Within M05, K3OBr (space group P4/mbm) is found to have a calculated band gap of 2.92 eV.
Sn2GeSi5 (space group P-42m) (+3% uniaxial strain along [110]) was studied in r2SCAN meta-GGA, where its volume equals 24.2 Å³/atom.
Within DFT (PBEsol), TaCuGa₂ (space group P4/mmm) is found to have an elastic constant C13 of 113.3 GPa, an elastic constant C33 of 266.1 GPa, an elastic constant C44 of 86.69 GPa, a Drude plasma energy (mean over directions) of 5.394 eV, a Drude plasma energy (in the basal plane) of 5.262 eV and a Drude plasma energy (along c) of 5.651 eV.
Ti₄TaV₃Mn₂ (space group Amm2) (+3% uniaxial strain along [100]) was studied in HSE06 hybrid DFT, where its density of states within about 0.2 eV of the Fermi level equals 0.664 states/eV per atom, its energy relative to the unstrained cell equals 7.143 meV/atom and its uniaxial stress, positive in tension equals 4.532 GPa.
Within PET-MAD-S 1.6 (machine-learned potential), ordered ScGa₀.₅Al₁.₅ (space group R3̄m) is found to have a shear modulus (Hill average) of 73.29 GPa, a Young's modulus (Hill average) of 176.2 GPa, an elastic constant C11 of 196.7 GPa, an elastic constant C12 of 50.30 GPa, an elastic constant C13 of 51.76 GPa and an elastic constant C33 of 184.8 GPa.
Within PET-MAD-S 1.6 (machine-learned potential), ZnGa₆SiN₈ (space group P4̄2m) is found to have a volume of 11.1 Å³/atom.
Cu₂AgZn (space group P4mm) was studied in DFT (PBEsol), where its resistivity times mean free path, ρλ (in the basal plane) equals 7.132 10⁻¹⁶ Ω m² and its resistivity times mean free path, ρλ (along c) equals 7.954 10⁻¹⁶ Ω m².
blue gold (AuIn₂) was studied in PBEsol+D3, where its volume equals 22.5 Å³/atom. Experimentally, it has a volume of 22.91 Å³/atom (diffraction).
ordered Sn₀.₅Si₀.₁₂₅Ge₀.₃₇₅ (space group Cm) (+0.5% uniaxial strain along [001]) was studied in r2SCAN meta-GGA (remark: without LO-TO splitting), where its top optical phonon equals 356 cm-1.
Within r2SCAN meta-GGA, L12 TiCo3 (space group Pm-3m) (-3.6% biaxial strain in the (111) plane) (remark: doubtful) is found to have a net moment of 0.69 μB/atom.
Within DFT (PBEsol), ZrRh₂Zn (space group Fm3̄m) (on the lattice of TiRh2Zn) is found to have a density of states within about 0.2 eV of the Fermi level of 0.190 states/eV per atom, a mean Fermi velocity of 5.345 10⁵ m/s, a Drude plasma energy (mean over directions) of 3.312 eV and a resistivity times mean free path, ρλ (mean over directions) of 27.56 10⁻¹⁶ Ω m².
Within r2SCAN meta-GGA, ordered In₀.₇₅Al₀.₂₅Bi (space group Pm) (on the lattice of In3AlSb4) (remark: without LO-TO splitting) is found to have a top optical phonon of 304 cm-1.
Within r2SCAN meta-GGA, AuInSn (space group Ima2) (remark: without LO-TO splitting) is found to have a top optical phonon of 134 cm-1.
NiSbO₂ (space group C222₁) (+1% uniaxial strain along [100]) was studied in r2SCAN meta-GGA, where its volume equals 13.7 Å³/atom.
Within PET-OMat-S (machine-learned potential), TaNiGa (space group F4̄3m) is found to have an energy of formation of -0.33 eV/atom.
CsK3Au2Bi2 (space group Pm) was studied in r2SCAN meta-GGA (remark: doubtful), where its static permittivity equals 13.7.
Within SOGGA11, TiSi₂C₃ (space group P6₃mc) (+2% uniaxial strain along [0001]) is found to have an energy relative to the unstrained cell of 5.348 meV/atom and a uniaxial stress, positive in tension of 7.696 GPa.
Within r2SCAN meta-GGA, BaPtSe6 (space group P-1) (remark: doubtful) is found to have a mean electron mass of 0.51 m_e.
Within HSE06 hybrid DFT, LaLuInF7 (space group Amm2) is found to have a calculated band gap of 5.07 eV.
Within SevenNet-0 (machine-learned potential), Ir₃Au (space group R3̄m) (+2% biaxial strain in the (0001) plane, other dimensions held) is found to have a lowest optical phonon at the zone centre (negative if imaginary) of 31.54 cm⁻¹.
Within BEEF-vdW, NaAlTe₂ (space group P3̄m1) is found to have a calculated smallest direct gap of 1.251 eV.
CdZnGeO₄ (space group Pmc2₁) was studied in r2SCAN meta-GGA, where its volume equals 11.8 Å³/atom.
Within r2SCAN meta-GGA, MgZnSn2As4 (space group I-4) is found to have a lowest optical phonon at the zone centre (negative if imaginary) of 65.30 cm⁻¹, a mean lattice thermal conductivity at 300 K of 12.51 W/(m K), a lattice thermal conductivity across the c axis at 300 K of 12.18 W/(m K) and a mean lattice thermal conductivity at 300 K with a single isotope of each element of 12.82 W/(m K).
rocksaline MgMoN₂ (+2% uniaxial strain along [0001], other dimensions held) was studied in DFT (PBEsol), where its energy relative to the unstrained cell equals 6.010 meV/atom and its uniaxial stress, positive in tension equals 10.22 GPa.